DFT results

2H-CuYO2, Lu incorporated on the Y sublattice (LuY), 1 in 8 | r²SCAN | lattice constant a: 3.520 Å | lattice constant c: 11.34 Å | mean distance from the doped site to its 6 nearest neighbours: 2.244 Å | change in volume per atom: -0.689 %
tetragonal Al3CuPt2 [No. 115], Sn incorporated on the Al sublattice (SnAl) (next to 4 Pt), 1 in 12 | r²SCAN | lattice constant a: 4.190 Å | lattice constant c: 11.67 Å | mean distance from the doped site to its 4 nearest neighbours: 2.641 Å | change in volume per atom: 1.892 %
La5Pd2Al [Fmmm], Zn substituting for Al, 1 in 4 | r²SCAN | lattice constant a: 11.61 Å | lattice constant b: 11.61 Å | lattice constant c: 13.70 Å | mean distance from the doped site to its 10 nearest neighbours: 3.401 Å | change in volume per atom: -0.515 %
monoclinic TaMg2N3 [No. 15], Si incorporated on the N sublattice (SiN) (next to 3 Mg and 2 Ta), 1 in 24 | r²SCAN | lattice constant a: 9.490 Å | lattice constant b: 6.204 Å | lattice constant c: 5.773 Å | mean distance from the doped site to its 5 nearest neighbours: 2.312 Å | change in volume per atom: 2.046 %
hexagonal Bi2Si3O9 [No. 176], Be incorporated on the Bi sublattice (BeBi), 1 in 4 | GGA-PBEsol | lattice constant a: 6.754 Å | lattice constant c: 9.674 Å | mean distance from the doped site to its 3 nearest neighbours: 1.559 Å | change in volume per atom: -0.657 %
monoclinic Zn2GeSi2O8 [No. 12] | r²SCAN | lattice constant a: 12.17 Å | lattice constant b: 2.815 Å | lattice constant c: 9.290 Å | β of the conventional cell: 125.0 °
InGa2Al3P6 [P1], Ge substituting for Ga, 1 in 6 | r²SCAN | lattice constant a: 5.547 Å | lattice constant b: 6.774 Å | lattice constant c: 7.855 Å | mean distance from the doped site to its 4 nearest neighbours: 2.409 Å | change in volume per atom: 0.456 %
orthorhombic Al12Cu3Ag [No. 69], Au incorporated on the Cu sublattice (AuCu) (next to 4 Ag and 8 Al), 1 in 6 | r²SCAN | lattice constant a: 5.614 Å | lattice constant b: 5.616 Å | lattice constant c: 30.92 Å | mean distance from the doped site to its 12 nearest neighbours: 2.794 Å | change in volume per atom: 1.425 %
tetragonal CoFeTa4 [No. 97] | r²SCAN | lattice constant a: 6.043 Å | lattice constant c: 5.053 Å
Hf5Se4 [I4/m] | r²SCAN | lattice constant a: 10.41 Å | lattice constant c: 3.516 Å
La3Ir2PtSn3 [P31m], Ga substituting for Sn, 1 in 9 | r²SCAN | lattice constant a: 7.523 Å | lattice constant c: 4.231 Å | mean distance from the doped site to its 4 nearest neighbours: 2.811 Å | change in volume per atom: -0.995 %
cubic antiperovskite Ca3GeO [Pm-3m], Ba substituting for Ca, 1 in 21 | r²SCAN | lattice constant a: 4.744 Å | mean distance from the doped site to its 2 nearest neighbours: 2.592 Å | change in volume per atom: 2.539 %
Ga2Te5 [I4/m] | HSE | lattice constant a: 8.084 Å | lattice constant c: 6.916 Å | density: 5.713 g/cm³ | mean distance to the nearest neighbour: 2.700 Å | shortest distance between two atoms: 2.648 Å; vs lab value: a = 7.913, c = 6.848 Å (X-ray diffraction), density 5.85 g/cm³ (tetragonal)
Ba2Nb2O7 [Cmc21] | HSE | lattice constant a: 3.971 Å | lattice constant b: 6.091 Å | lattice constant c: 13.90 Å
hexagonal InAu2Ca [No. 194], Ga incorporated on the In sublattice (GaIn), 1 in 8 | r²SCAN | lattice constant a: 4.715 Å | lattice constant c: 9.145 Å | mean distance from the doped site to its 6 nearest neighbours: 2.747 Å | change in volume per atom: -0.926 %
orthorhombic AlInPAs [No. 31], Sn incorporated on the In sublattice (SnIn), 12.5% Sn | r²SCAN | lattice constant a: 4.094 Å | lattice constant b: 8.208 Å | lattice constant c: 5.808 Å | mean distance from the doped site to its 4 nearest neighbours: 2.643 Å | change in volume per atom: 0.855 %